Computed values

Ru2CaGeAs [I4mm] by optB88-vdW → calculated energy band gap 0.00 eV
Rb5CuSbAs [R3m] by optPBE-vdW → calculated energy band gap 0.54 eV
ZnNiLa2 [Amm2], under biaxial strain of +3% in the (001) plane, other dimensions fixed by HSE → calculated energy band gap 0.00 eV
GaAl4P4As [Imm2] by r²SCAN → calculated energy band gap 1.84 eV
PdCuHf2 [Fm-3m] by HISS → calculated energy band gap 0.00 eV
HgLi4Sb2 [R-3m] by GGA-PBEsol → calculated energy band gap 0.46 eV
AlInHg2I4 [P1], biaxial ε∥ = +0.75%, (001) plane by TASK → calculated energy band gap 2.62 eV
YO2 [C2/m], lattice parameters set to LuO2 values by GGA-PBEsol → calculated energy band gap 3.88 eV
ZnMg3Se4 [P-43m] by GLLB-SC → calculated energy band gap 3.97 eV
MoNbAl2 [P4/mmm], on the lattice of TiNbAl2 by r²SCAN → calculated energy band gap 0.00 eV
Ag2CdPt [P-6m2] by HSE → calculated energy band gap 0.00 eV
In3AlSi2S2 [C2] by DSH → calculated energy band gap 1.65 eV
BeO2 (beryllium peroxide) [Pa-3], under biaxial strain of +2% in the (001) plane, other dimensions fixed by B1WC → calculated energy band gap 5.94 eV
CuRuAl2 [Fm-3m], lattice parameters set to Ti2RuCu values by HSE → calculated energy band gap 0.00 eV
SnGe7C4 [P3m1], under uniaxial strain of +1% in the [11-20] direction by GGA-PBEsol → calculated energy band gap 0.00 eV
4H-germanium, under uniaxial strain of -1.6% in the [11-20] direction by r²SCAN → calculated energy band gap 0.27 eV
NiAl (nickel monoaluminide) [Amm2] by HSE → calculated energy band gap 0.00 eV; vs measured: NiAl (CsCl structure, Pm-3m): band gap = 0 eV (metallic, no gap)
CsAlMo2O8 (cesium aluminum molybdate) [P-3m1] by HSE → calculated energy band gap 5.59 eV
InPdTiMg [F-43m], lattice parameters set to MgScPdIn values by HSE → calculated energy band gap 0.00 eV
Sr4Ba2Se3Te3 [C2/m] by HSE → calculated energy band gap 2.49 eV
OsSbS [P21/c] by HSE → calculated energy band gap 1.92 eV; vs measured: band gap = 1.2 eV (powder, 300 K, handbook value)
TiW3C4 [Cmmm] by HSE → calculated energy band gap 0.00 eV
ZnPd2Cu [Fm-3m], on the lattice of MgPd2Cu by TPSS → calculated energy band gap 0.00 eV
Hg2Mg2Se3Te [P-4m2], +1.6% biaxial strain in the (100) plane by r²SCAN → calculated energy band gap 0.46 eV
Sn2GeSi5 [P-42m] by PBEsol0 → calculated energy band gap 1.42 eV
B1 aluminum nitride by TPSSh → calculated energy band gap 5.79 eV; vs measured: AlN (hexagonal, P63mc): band gap = 5.9 eV (293 K)
Zn2AgMo [P4/mmm] by HSE → calculated energy band gap 0.00 eV
MoV2O8 [Cmm2], under uniaxial strain of -2% in the [001] direction by HSE (remark: doubtful: it relaxed to a cell whose proportions differ from the given one's by over 8%) → calculated energy band gap 2.64 eV
RbCsIBr [Imm2] by vdW-DF-cx → calculated energy band gap 3.83 eV
CdHg4Zn3S8 [P3m1] by HSE → calculated energy band gap 1.08 eV
Al2GaCo3 [P4/mmm] by HSE → calculated energy band gap 0.00 eV
GaAg2Ti3 [P4/mmm] by HSE → calculated energy band gap 0.00 eV